First-principles data

Compound  Symmetry  System  Method  Theoretical minimum direct band gap [eV]  experimental value
tetragonal BaAgSF  P4/nmm  (100)-oriented surface, 8.4 Å film  AM05  1.696  -
SrCuBi  P63/mmc  (11-20) surface, 6.9 Å film  HSE06  0.494  -
RbKSc2As2O  I4mm  (100) surface, 4.3 Å film  HSE06  1.254  -
monoclinic Be2ZnSe3  Cc  (010)-oriented surface, 5.6 Å film  HSE06  3.178  -
orthorhombic magnesium orthosilicate  Fddd  (010)-oriented surface, 11.6 Å film  HSE06  5.452  bulk Mg2SiO4 (forsterite, Pnma): optical gap 7.5 eV (single crystal, onset of absorption, possibly excitonic, band gap may be higher, optical transmission)
trigonal ordered AlAs0.25Sb0.75  P3m1  (11-20)-oriented surface, 10.6 Å film  HSE06  1.900  -
monoclinic barium metaniobate  C2/m  (110)-oriented surface, 10.8 Å film  HISS  6.160  bulk BaNb2O6 (C2221): band gap 3.84 eV (powder, diffuse reflectance)
Al5P2Sb3  I-4m2  (100) surface, 6.2 Å film  HSE06  0.768  -
monoclinic ordered W0.5Mo0.5S1.5Se0.5  Cm  atomically thin sheet, 1 layer  evGW0@PBEsol  2.615  -
TaAsO5  -  (100) thin film, about 10 Å thick (on the ordered crystal's own axes)  HSE06  4.053  -
tetragonal ordered In0.2Al0.8Sb  I-4m2  (100)-oriented surface, 6.6 Å film  HISS+SOC  1.010  -
β-UCdO4  -  (010)-oriented surface, 14.1 Å film  HSEsol  3.839  -
tetragonal RbCaSb  P4/nmm  (100)-oriented surface, 8.0 Å film  HSE06  1.294  -
rhombohedral ordered In0.25Al0.75P0.5As0.5  R3m  (11-20)-oriented surface, 10.0 Å film  HSE06  1.903  -
monoclinic Zr2PdSe6  C2/m  (100)-oriented surface, 9.9 Å film  HSE06  0.163  -
orthorhombic ordered In0.5Ga0.5P  Pmc21  (110)-oriented surface, 10.3 Å film  r2SCAN  1.662  bulk In0.5Ga0.5P (alloy, F-43m): band gap 1.9 eV (295 K)
FrLuS2  P63/mmc  (11-20) surface, 9.9 Å film  HSE12  3.232  -
monoclinic Pb4SnS3Se2  Cm  (010)-oriented surface, 6.3 Å film  r2SCAN  0.838  -
tetragonal ordered Sc0.5In0.25Al0.25N  P4/mmm  (110)-oriented surface, 4.4 Å film  r2SCAN  0.793  -
trigonal RaCa2As2  P-3m1  (11-20)-oriented surface, 7.3 Å film  MS0  1.039  -
monoclinic Mg3Zn3S5Se  Cm  (010)-oriented surface, 17.7 Å film  HSE06  3.678  -
LiInSi2O6 pyroxene  -  (001)-oriented surface, 10.1 Å film  HSE06  3.459  -
CaMg5Se6  C2/m  (010) surface, 11.7 Å film  HSE06  1.909  -
orthorhombic In2NAs  Pmc21  (110)-oriented surface, 6.7 Å film  r2SCAN+SOC  1.139  -
orthorhombic ordered Cd0.5Zn0.5S  Pmn21  (100)-oriented surface, 7.9 Å film  MGGAC  3.123  -
monoclinic CuBi3O6  P2/m  (110)-oriented surface, 12.6 Å film  HSE06  1.469  -
monoclinic BaHfWN4  P21/m  (110)-oriented surface, 7.9 Å film  HSE06  2.929  -
cubic PbF3  Fm-3m  -  r2SCAN+rVV10+SOC  2.939  -
NaSbS2  -  (001) film, about 11 Å thick  HSEsol  0.802  -
GaBN2  P3m1  (11-20) surface, 7.2 Å film  HSE06  3.329  -
tetragonal SnHg3Se4  I-42m  (100)-oriented surface, 15.7 Å film  r2SCAN  0.360  -
Al2SiSe  I-42d  -  LDA  1.248  -